DFT results

Task: estimate the HSE06 result for Mg6Zr2NbPb3 (space group C2/m).
Answer: calculated band gap 0.0 eV

Task: estimate the MS-B86bl result for HfGeO4 (space group Cmmm, #65) (under an applied pressure of 20 GPa).
Answer: volume 10 Å³/atom
Experiment gives HfGeO4 (I41/a) at ambient pressure a volume of 10.34 Å³/atom (diffraction).

Task: estimate the PBEsol result for intermetallic LiZrBi (space group P4/nmm, #129) (remark: without LO-TO splitting).
Answer: top optical phonon 298 cm-1

Q: What does PET-OMat-S (machine-learned potential) give for RbK2InCl4 (space group P2/m)?
A: The volume is 34 Å³/atom.

Task: estimate the PBEsol result for intermetallic RuIr4 (space group R-3m, #166).
Answer: elastic constant C33 754.1 GPa, elastic constant C44 220.7 GPa, Poisson's ratio (Hill average) 0.235, longitudinal speed of sound in a polycrystal 5.831 km/s, transverse speed of sound in a polycrystal 3.430 km/s and elastic Debye temperature 470.6 K

Q: What does LDA give for indium hydride (InH3) (space group Immm, #71)?
A: The volume is 11 Å³/atom.

Q: What does optPBE-vdW give for ordered TaVGe0.5Si0.5 (space group P4mm, #99)?
A: The density of states within about 0.2 eV of the Fermi level is 0.577 states/eV per atom.

Task: estimate the PET-OMat-S (machine-learned potential) result for molybdenum phosphide (MoP2) (space group Cmc2_1, #36) (uniaxial strain ∥ [100]: -1%).
Answer: lowest optical phonon at the zone centre (negative if imaginary) 180.3 cm⁻¹